{"compound": "LiRhPdZn", "space_group": "F4̄3m", "method": "DFT (PBEsol)", "mean atomic volume [Å3/atom]": 13}
{"compound": "ordered Ga₀.₇₅Al₀.₂₅Sb", "space_group": "Amm2", "method": "HSE06 hybrid DFT", "mean atomic volume [Å3/atom]": 29}
{"compound": "LuB", "space_group": "P21/m", "method": "DFT (PBEsol)", "mean atomic volume [Å3/atom]": 16}
{"compound": "Ru", "lab value": "volume = 13.55 Å³/atom (diffraction)", "method": "GFN1-xTB (tight binding)", "mean atomic volume [Å3/atom]": 14}
{"compound": "Pd4PtAg4", "space_group": "I4/mmm", "system": "-2% uniaxial strain along [001]", "method": "DFT (PBEsol)", "mean atomic volume [Å3/atom]": 15}
{"compound": "ordered Zn₀.₂₅Mg₀.₇₅Se₀.₂₅Te₀.₅S₀.₂₅", "space_group": "Pm", "method": "r2SCAN+D4", "mean atomic volume [Å3/atom]": 27}
{"compound": "monoclinic InNbO₄", "system": "pressurized to 2 GPa", "lab value": "InNbO4 (P2/c) at ambient pressure: volume = 11.96 Å³/atom (diffraction)", "method": "CHGNet 0.3.0 (machine-learned potential)", "mean atomic volume [Å3/atom]": 12}
{"compound": "Ta3Mn", "space_group": "Cmmm", "method": "HSE03", "mean atomic volume [Å3/atom]": 16}
{"compound": "AlBN₂", "space_group": "P4̄m2", "system": "pressurized to 7.5 GPa", "method": "LAK", "mean atomic volume [Å3/atom]": 8}
{"compound": "rock-salt PbSe", "lab value": "volume = 28.45 Å³/atom (120 K, diffraction)", "method": "MACE-MPA-0 (machine-learned potential)", "mean atomic volume [Å3/atom]": 30}
{"compound": "C15 ScNi₂", "lab value": "volume = 13.84 Å³/atom (diffraction)", "method": "SevenNet-0 (machine-learned potential)", "mean atomic volume [Å3/atom]": 14}
{"compound": "Ta₂MoVS₈", "space_group": "Pmm2", "method": "HSE06+D3(BJ)", "mean atomic volume [Å3/atom]": 18}